Task: estimate the HSEsol result for Ba4 O10 Ru3 [Cmce].
Answer: average volume per atom 14.2 Å3/atom

Task: estimate the LAK result for Ge2 Mn1 Na2 Se6 [I4/mcm].
Answer: average volume per atom 28.1 Å3/atom
When it is measured, the volume is 26.19 Å³/atom (153 K, diffraction).

Task: estimate the optB86b-vdW result for Ta₄AlC₃ MAX phase.
Answer: average volume per atom 12.8 Å3/atom
As measured, it has a volume of 12.64 Å³/atom (293 K, diffraction).

Q: What does r2SCAN0 give for Al14 Ca12 O33 [I-4]?
A: The average volume per atom is 14.3 Å3/atom.

Q: What does r2SCANh give for Ba1 In2 La2 S7 [Pbam]?
A: The average volume per atom is 24.8 Å3/atom.

Q: What does rev-vdW-DF2 give for IrSn2 [Fm-3m]?
A: The average volume per atom is 21.9 Å3/atom.
In the lab, it shows a volume of 21.22 Å³/atom (diffraction).

Q: What does RPBE give for hexagonal Na₃Sb?
A: The average volume per atom is 31.3 Å3/atom.
When Na3Sb (P63/mmc) is measured, the volume is 29.48 Å³/atom (diffraction).

Task: estimate the DFT (LDA) result for I3 K1 O13 V2 [Ima2].
Answer: average volume per atom 13.6 Å3/atom
As measured, it has a volume of 15.30 Å³/atom (293 K, diffraction).